Computed values

## double perovskite strontium yttrium tantalate
DFT (PBE) results
volume per atom: 14.4 Å³ per atom
lab value: volume 14.04 Å³/atom (293 K, diffraction)

## rhombohedral AgNa3Te2 (R-3c)
r2SCAN meta-GGA results
volume per atom: 31.5 Å³ per atom

## monoclinic AlMgLiO3 (C2/m)
r2SCAN meta-GGA results
crystal density: 3.55 g/cm^3
atomisation energy per atom: 5.52 eV atom⁻¹

## rhombohedral Zn3Cu4 (R-3m)
r2SCAN meta-GGA results
volume per atom: 12.4 Å³ per atom

## antiperovskite SnBa3O (Pm-3m)
HSE06 hybrid DFT results
heat of formation: -1.50 eV atom⁻¹

## orthorhombic Cr2AgTe3I (Ima2)
HSE06 hybrid DFT results
electronic band gap at the HSE06 level: 0.35 eV

## tetragonal TcCs2F7 (P4/nmm)
r2SCAN meta-GGA results
volume per atom: 22.2 Å³ per atom

## tetragonal MnSbO4 (I41/a)
HSE06+D3 results
heat of formation: -1.67 eV atom⁻¹